Simulation summary

NaH2S2O4 (space group C2), bromine substitutional on sulfur (3-fold site), 1/8 substitution by LDA → net spin magnetic moment per cell 1 Bohr magnetons, highest spin magnetic moment among all atomic sites 0.511 Bohr magnetons
intermetallic LaCuIn (10-10) (space group P-62m), film thickness 12.9 Å by BEEF-vdW → workfunction 3.0 eV
intermetallic Pd12CuSn3 (space group P4/mmm), neutral copper-on-tin antisite (site 2 of 2), 32-atom supercell by HSEsol → density of states within about 0.4 eV of the Fermi energy 0.484 states/eV per atom
intermetallic NbNiSn (space group F-43m) by LDA → formation energy per atom -0.2 eV per atom
Pd5Sn (space group R32) by HSE12s → theoretical energy gap 0.0 eV
B2 GaCo (space group Pm-3m), aluminum substitutional on cobalt, 1/16 substitution by rev-vdW-DF2 (remark: doubtful: it includes the strain energy of another functional's geometry) → substitutional energy 1.4 eV
Sn3Pb4S4Se3 (space group Cm), phosphorus substitutional on selenium (site 1 of 3), 1/9 substitution by PET-MAD-S 1.6 (machine-learned potential) → substitutional energy 1.1 eV
intermetallic Pd2CoCuIn8 (space group I4/mmm) by PBEsol (remark: doubtful) → enthalpy of mixing ΔH_mix from the P4/mmm end members PdCoIn4 and PdCuIn4 -7.561 meV/atom
ZnAgCr4Te4Se4 (space group Imm2) by PET-OMat-S (machine-learned potential) → cell volume per atom 24 Å3/atom
intermetallic Mo5Ir4Rh (110) (space group P4/mmm), film thickness 7.7 Å by r2SCAN → theoretical energy gap 0.0 eV
zirconium(IV) selenide (space group R-3m), sheet, 2 ML by HSE06+D3 → theoretical direct gap Eg,dir 1.876 eV, hole effective mass (harmonic mean over directions) 0.196 mₑ [lab value: bulk ZrSe2 (P-3m1): smallest direct gap = 1.61 eV]
intermetallic Ta2Fe3Ni (space group R-3m), tungsten substitutional on tantalum, 1/8 substitution by PBEsol → substitutional energy 0.6 eV
Y3Cu2In3 (space group P31m), neutral Cu-on-In antisite, 24-atom cell, from the pure elements by MACE-MPA-0 (machine-learned potential) → ΔEf 0.8 eV
intermetallic V2Pd (space group P4/nmm) by PET-OMat-S (machine-learned potential) → bulk modulus 173 GPa
intermetallic HfTiZn2 (space group P4/mmm), neutral titanium-on-hafnium antisite, 32-atom simulation cell, with respect to the elemental phases by SCAN+rVV10 (remark: doubtful: it includes the strain energy of another functional's geometry) → ΔEf 0.1 eV
Ca2Cu2Sn (space group C2/c), (100) surface, 14.1 Å film by r2SCAN+rVV10 → workfunction 2.6 eV
PtLaSbO6 (11-20) (space group P312), film thickness 7.9 Å by r2SCAN+rVV10 (remark: doubtful: it includes the strain energy of another functional's geometry) → E_surf 1.8 J m-2
Ga6La3SiGe5 (space group R3) by BEEF-vdW (remark: doubtful: it includes the strain energy of another functional's geometry) → enthalpy of mixing ΔH_mix from the P-3m1 end members LaGa2Ge2 and LaGa2Si2 0.158 meV/atom
TaNb14Rh (space group P4/mmm), neutral Rh-on-Nb antisite (site 5 of 5), 32-atom cell, from the pure elements by HSE06 (remark: doubtful: it includes the strain energy of another functional's geometry) → ΔEf -1.2 eV
tantalum(V) oxide (space group Cmmm) by r2SCAN → a-axis length 3.846 Å, unit-cell edge length b 13.05 Å, cell parameter along the c axis 3.865 Å
potassium indium sulfide (KInS) (space group Cmcm), (001) facet, film thickness 6.0 Å by HISS → IP 4.3 eV
Fe3CoNi (space group R3m) by EAM (force field) (remark: not the ground state) → second-order elastic constant C44 38.06 GPa, ν_VRH 0.365, polycrystalline longitudinal sound velocity 4.833 km/s, vt (polycrystal) 2.225 km/s, elastic Debye temperature θD 332.0 K
Ge2SSe3 (space group Cm), arsenic substitutional on selenium (site 3 of 3), with 8.33% arsenic by LDA → net spin magnetic moment per cell 1 Bohr magnetons, highest spin magnetic moment among all atomic sites 0.270 Bohr magnetons
intermetallic TaRuCu2Pt2 (space group Imm2) by PBEsol → calculated density 15.62 g/cm3, mean nearest-neighbor separation 2.526 Å, a-axis length 4.665 Å, unit-cell edge length b 5.232 Å, cell parameter along the c axis 6.964 Å, average bond length from Cu to its 6 closest atoms 2.424 Å
titanium niobium tantalum carbide (TiNb5Ta2C6) (space group Amm2) by HSE06 → theoretical energy gap 0.0 eV
MnAgCuSiS4 (space group I-4) by SevenNet-0 (machine-learned potential) → isotropic shear modulus μ (Hill approximation) 16.39 GPa, E_VRH 45.30 GPa, maximum zone-centre vibrational frequency of the computational cell 441.4 cm⁻¹, enthalpy of mixing ΔH_mix from the I-42m end members Cu2MnSiS4 and Ag2MnSiS4 5.996 meV/atom, ν_VRH 0.382, polycrystalline longitudinal sound velocity 4.650 km/s
LaPdGaAl2 (space group Imm2), (100) surface, 8.6 Å film by BEEF-vdW → theoretical energy gap 0.0 eV
intermetallic UCoGa5 (space group P4/mmm), neutral vacant gallium site (12-fold site), 28-atom supercell by mBEEF → density of states within about 0.4 eV of the Fermi energy 0.974 states/eV per atom, degree of spin polarisation around EF 48.77 %, net spin magnetic moment per cell 6.514 Bohr magnetons, highest spin magnetic moment among all atomic sites 1.789 Bohr magnetons
SnHfS2Se2 (space group C2/m), phosphorus substitutional on sulfur (next to 3 Sn), 1/8 substitution by mBEEF (remark: doubtful) → net spin magnetic moment per cell 1 Bohr magnetons, highest spin magnetic moment among all atomic sites 0.211 Bohr magnetons
Ga2AsSb (space group Cm), aluminum substitutional on gallium (site 4 of 8), 1/24 substitution by PET-OMat-S (machine-learned potential) → substitutional energy -0.1 eV
Y4CTe2 (001) (space group C2/m), film thickness 7.3 Å by LDA → workfunction 3.2 eV
intermetallic ZrTi2Mo (space group P4/mmm), vanadium substitutional on titanium, 1/16 substitution by HSE06 (remark: doubtful: the cells may differ in a second way, such as a distortion that only some of them made, so their differences needn't come from the stated change) → density of states within about 0.4 eV of the Fermi energy 0.933 states/eV per atom